{"compound": "NbFe₂", "space_group": "I4/mmm, no. 139", "method": "r2SCAN+rVV10", "formation energy per atom [eV atom⁻¹]": 0.0, "experiment": "NbFe2 (P63/mmc): formation enthalpy = -61.505 kJ/mol (298 K)"}
{"compound": "As₆F₆", "space_group": "R-3m, no. 166", "method": "r2SCAN+rVV10", "formation energy per atom [eV atom⁻¹]": -1.3}
{"compound": "LiV2O4", "space_group": "Fd-3m", "method": "r2SCAN+U", "maximum magnetic moment on an individual atom [μ_B]": 1.20, "net magnetization [T]": 0.50, "modulus of the electron spin polarization P(EF) [%]": 100, "energy by which FM order is favored over the best competing order [meV per magnetic atom]": 10}
{"compound": "PdHfO₄", "space_group": "P-3m1, no. 164", "method": "r²SCAN", "calculated band gap [eV]": 1.2}
{"compound": "Mn₃Ti₂TcO₉", "space_group": "P3c1, no. 158", "method": "r2SCAN+U", "ρ_calc [g/cm³]": 5.13, "energy above the lowest-energy combination of other phases [meV atom⁻¹]": 36}
{"compound": "TiNbFe₄Sn₂", "space_group": "P4/mmm, no. 123", "method": "r²SCAN", "maximum magnetic moment on an individual atom [μ_B]": 2.15, "net magnetization [T]": 0.00, "modulus of the electron spin polarization P(EF) [%]": 0.00}
{"compound": "LaCr₃", "space_group": "P4/nmm, no. 129", "method": "r²SCAN", "remark": "the magnetic order is undecided", "net magnetic moment μ [μB/atom]": 0.1}
{"compound": "hexagonal Bi2Ge2Te5", "space_group": "P-3m1", "method": "vdW-DF3-opt2", "ρ_calc [g/cm³]": 7.10, "energy above the lowest-energy combination of other phases [meV atom⁻¹]": 31, "N(EF) [per eV per atom]": 0.09, "experiment": "density = 7.244 g/cm³ (trigonal, from X-ray cell)"}
{"compound": "SnBi", "space_group": "Fm-3m, no. 225", "method": "r2SCAN+rVV10", "formation energy per atom [eV atom⁻¹]": 0.1}
{"compound": "LuPd₂", "space_group": "Fd-3m, no. 227", "method": "r²SCAN", "V/N [Å3/atom]": 18}
{"compound": "Mg₃Ru₂In₅", "space_group": "Cm, no. 8", "method": "r²SCAN", "ρ_calc [g/cm³]": 5.98, "energy above the lowest-energy combination of other phases [meV atom⁻¹]": 34, "cohesive energy of the solid [eV atom⁻¹]": 3.13, "N(EF) [per eV per atom]": 0.44}
{"compound": "maghrebite (MgAl₂(AsO₄)₂(OH)₂·8H₂O)", "method": "r²SCAN", "bulk modulus [GPa]": 57}
{"compound": "Ta₂NbCo₉(01-12) surface", "space_group": "R-3m, no. 166", "method": "r²SCAN", "surface formation energy [J/m^2]": 2.6}
{"compound": "Cs8Cu6ReF18", "space_group": "Fm-3m", "method": "r2SCAN+U", "calculated band gap [eV]": 2.8}
{"compound": "Se₄Br₂", "space_group": "C2, no. 5", "method": "diffusion Monte Carlo on cohesion (with LDA's fixed nodes, against r2SCAN+rVV10)", "change in cohesive energy on going from DFT to diffusion QMC [eV atom⁻¹]": -0.24}
{"compound": "MnInO3", "space_group": "R3m", "method": "r²SCAN", "remark": "the magnetic order is undecided", "net magnetic moment μ [μB/atom]": 0.0}
{"compound": "Ir₂SnB", "space_group": "Pmmn, no. 59", "method": "r²SCAN", "net magnetic moment μ [μB/atom]": 0.0}
{"compound": "MnO", "space_group": "R-3m, no. 166", "method": "r2SCAN+U", "V/N [Å3/atom]": 11, "experiment": "MnO (Fm-3m): volume = 10.97 Å³/atom (diffraction)"}
{"compound": "Ti₃CrAl₂N₂", "space_group": "P6₃/mmc, no. 194", "method": "r²SCAN", "V/N [Å3/atom]": 13}
{"compound": "TiRuO₄", "space_group": "P-42₁m, no. 113", "method": "r2SCAN+U", "energy of the lowest non-altermagnetic order relative to the lowest altermagnetic order [meV per magnetic atom]": -1.2}
{"compound": "AlGe₃N₅", "space_group": "Pna2₁, no. 33", "method": "r²SCAN", "V/N [Å3/atom]": 12}
{"compound": "TiPt₃Sb₅", "space_group": "C2/m, no. 12", "method": "r2SCAN+rVV10", "V/N [Å3/atom]": 22}
{"compound": "MgMn₄Ge₃", "space_group": "P6₃/mmc, no. 194", "method": "r²SCAN", "V/N [Å3/atom]": 15}
{"compound": "Ti3W5Ru2", "space_group": "P4/mmm", "system": "(110) surface", "method": "r²SCAN", "surface formation energy [J/m^2]": 3.1}